DFT results

| compound | space group | system | method | remark | work function [eV] | expt. |
|---|---|---|---|---|---|---|
| Cu | #225 | (650)-oriented surface, off-cut from (110), not reconstructed | RPBE on rescaled PBEsol geometries | not checked against measurements | 4.18 | Cu (Fm-3m): work function 4.4 eV (clean surface) |
| Rh$_{2}$Si | #62 | (102)-oriented surface, outer planes as cut: Si/Si2/Si/Rh at depths of 0.0/0.2/0.4/0.6 Å, axes: 5.5 × 3.9 × 7.4 Å | rev-vdW-DF2 | not checked against measurements | 4.74 | - |
| Ru | #194 | (40$\bar{4}$1)-oriented surface, vicinal surface without reconstruction, (10$\bar{1}$0) terraces ending in two closely spaced planes, edge termination most favoured by PBEsol, whose most undercoordinated atom is 8-coordinate Ru | RPBE on rescaled PBEsol geometries | not checked against measurements | 4.62 | Ru (hcp, P63/mmc): work function 4.71 eV (298 K) |
| W(110) with Al in a quarter of its top layer | - | - | r²SCAN+rVV10 | the added element's arrangement is assumed | 4.83 | - |
| TiN | Fm-3m | (331) surface, unreconstructed, vicinal to N-ended (111), lowest-energy edge termination in PBEsol at midway chemical potentials, whose least coordinated atom is N with 3 neighbours, with 0.67 fewer N atoms per period than the crystal and its terraces would have | RPBE on rescaled PBEsol geometries | not checked against measurements | 4.03 | TiN (Fm-3m): work function 4.5 eV (approximate value) |
| Ni$_{2}$Si | #62 | (101)-oriented surface, outer planes as cut: Ni/Si/Si/Ni at depths of 0.0/0.3/1.1/1.3 Å, axes: 5.0 × 3.7 × 7.0 Å | RPBE//rev-vdW-DF2 | not checked against measurements | 4.31 | Ni2Si (Pnma): work function 4.94 eV |
| NiSi$_{2}$ | - | (223)-oriented surface, fluorite structure, unreconstructed, vicinal to (111), terraces terminated by a complete Si-Ni-Si trilayer, third most stable edge termination in PBEsol at mid-range chemical potentials, lowest-coordinated atom 4-fold Ni, Si deficit of 1 per period relative to bulk plus terraces | LDA on rescaled PBEsol geometries | not checked against measurements | 4.70 | - |
| Mo(110) with one in four surface atoms substituted by Ni | - | - | RPBE | the added element's arrangement is assumed | 4.25 | - |
| WSi$_{2}$ | - | (2 1 $\bar{1}$) facet, C11b structure, unreconstructed, vicinal to (110), lowest-energy edge termination in PBEsol at midway chemical potentials, whose least coordinated atom is Si with 5 neighbours, stoichiometric | r²SCAN+rVV10 on rescaled PBEsol geometries | not checked against measurements | 4.65 | - |
| Al$_{3}$Ta | #139 | (211)-oriented surface, outer planes as cut: Al/Al/Al/Ta at depths of 0.0/0.4/0.8/1.3 Å, axes: 3.8 × 3.8 × 8.6 Å | RPBE//rev-vdW-DF2 | not checked against measurements | 4.10 | Al3Ta (phase not stated): work function 3 eV (1500 K, approximate) |
| Al | Fm-3m | (100) surface, unreconstructed | r²SCAN+rVV10 on rescaled PBEsol geometries | not checked against measurements | 4.41 | work function 4.2 eV (single crystal, (100) face, photoelectric) |
| NbSi2 | P6422 | (10-12) surface, outer planes as cut: Si/Si2/Si/NbSi at depths of 0.0/0.5/0.9/1.3 Å | optB88-vdW//rev-vdW-DF2 | not checked against measurements | 5.07 | NbSi2 (P6222): work function 4.34 eV |
| graphite(0001) | - | - | r²SCAN+rVV10 | - | 4.29 | - |
| Pd2Si | P-62m | (20-21) surface, outer planes as cut: Pd/Si/Pd/Pd2Si at depths of 0.0/0.1/0.4/0.5 Å | r²SCAN+rVV10//rev-vdW-DF2 | not checked against measurements | 4.93 | Pd2Si (P-62m): work function 5.1 eV (approximate mid-value of reported values) |
| PdAl | P213 | (201) surface, outer planes as cut: Al/Al/Al/Pd at depths of 0.0/0.4/0.7/0.9 Å | r²SCAN+rVV10//rev-vdW-DF2 | not checked against measurements | 4.46 | - |
| ScSi | #63 | (131)-oriented surface, outer planes as cut: Si2/Sc/Sc/Si2 at depths of 0.0/0.4/1.7/2.1 Å, axes: 4.0 × 9.9 × 3.7 Å | RPBE//rev-vdW-DF2 | not checked against measurements | 4.32 | - |
| Ti5Si3 | P63/mcm | (0001) surface, outer planes as cut: Ti2/Ti3Si3/Ti2/Ti3Si3 at depths of 0.0/1.3/2.6/3.8 Å | rev-vdW-DF2 | not checked against measurements | 3.24 | Ti5Si3 (P63/mcm): work function 3.71 eV |
| CuAl | #12 | (111)-oriented surface, outer planes as cut: Cu/AlCu/Cu/Al2 at depths of 0.0/0.3/0.7/1.4 Å, axes: 12.1 × 4.1 × 6.9 Å | RPBE//rev-vdW-DF2 | not checked against measurements | 4.32 | - |
| pseudomorphic Ru monolayer on Ta(110) | - | - | RPBE | the clean slab's structure differs between functionals; the added element's arrangement is assumed | 4.17 | - |
| IrSi | Pnma | (102) surface, outer planes as cut: Ir/Si/Si/Ir at depths of 0.0/0.1/0.4/0.5 Å, axes: 5.6 × 3.3 × 6.3 Å | rev-vdW-DF2 | not checked against measurements | 5.13 | IrSi (Pnma): work function 5.08 eV (photoemission in UHV) |
| Mo$_{3}$Al | #223 | (111)-oriented surface, outer planes as cut: Mo3/Al/Mo3/Al at depths of 0.0/0.7/1.4/2.1 Å | rev-vdW-DF2 | not checked against measurements | 4.28 | - |
| Rh(111) with one in four surface atoms substituted by Pd | - | - | RPBE | the added element's arrangement is assumed | 4.95 | - |
| CuAl$_{2}$ | #140 | (112)-oriented surface, outer planes as cut: Al/Al2Cu2/Al/Al at depths of 0.0/0.7/1.3/2.1 Å, axes: 6.0 × 6.0 × 4.9 Å | r²SCAN+rVV10//rev-vdW-DF2 | not checked against measurements | 4.40 | - |
| CoSi$_{2}$ | - | (331)-oriented surface, structure: fluorite (C1), reconstruction: none, vicinal to: (111), terrace termination: full Si-Co-Si layer, edge termination: second lowest in PBEsol energy at mid-range μ, least coordinated atom: Si (CN 4), Si surplus over bulk and terraces: 1 per period | LDA on rescaled PBEsol geometries | not checked against measurements | 5.40 | - |
| ZrSi2 | Cmcm | (021) surface, outer planes as cut: Si/Si/Si/Si at depths of 0.0/0.4/1.3/1.6 Å, axes: 3.7 × 14.8 × 3.7 Å | rev-vdW-DF2 | not checked against measurements; the surface reconstructs far from this termination | 4.92 | ZrSi2 (Cmcm): work function 3.95 eV |
| TiSi | Pnma | (201) surface, outer planes as cut: Si/Si/TiSi/Ti at depths of 0.0/0.3/0.9/1.5 Å, axes: 6.5 × 3.6 × 5.0 Å | rev-vdW-DF2 | not checked against measurements | 4.69 | - |
| clean (100)-oriented TaC surface | - | - | PBEsol on r²SCAN+rVV10 geometries | - | 3.70 | - |
| RuAl | #221 | (100)-oriented surface, outer planes as cut: Al/Ru/Al/Ru at depths of 0.0/1.5/3.0/4.5 Å | optB88-vdW//rev-vdW-DF2 | not checked against measurements | 3.36 | - |
| Al3Ti | I4/mmm | (103) surface, outer planes as cut: Al/Ti/Al/Al at depths of 0.0/0.6/1.1/1.7 Å, axes: 3.8 × 3.8 × 8.6 Å | optB88-vdW//rev-vdW-DF2 | not checked against measurements | 4.35 | - |
| Mo$_{5}$Si$_{3}$ | #140 | (100)-oriented surface, outer planes as cut: Mo2/Mo2Si2/Mo2/Si2 at depths of 0.0/0.7/1.5/2.4 Å, axes: 9.7 × 9.7 × 4.9 Å | r²SCAN+rVV10//rev-vdW-DF2 | not checked against measurements | 4.30 | - |
| Ir | #225 | (112)-oriented surface, off-cut from (111), not reconstructed | r²SCAN+rVV10 on rescaled PBEsol geometries | not checked against measurements | 5.38 | Ir (fcc, Fm-3m): work function 5.27 eV |
| Pt$_{2}$Si | #139 | (211)-oriented surface, outer planes as cut: Si/Pt/Pt/Si at depths of 0.0/0.4/1.3/1.7 Å, axes: 4.0 × 4.0 × 6.0 Å | rev-vdW-DF2 | not checked against measurements | 4.79 | Pt2Si (I4/mmm): work function 5.17 eV (photoemission in ultrahigh vacuum) |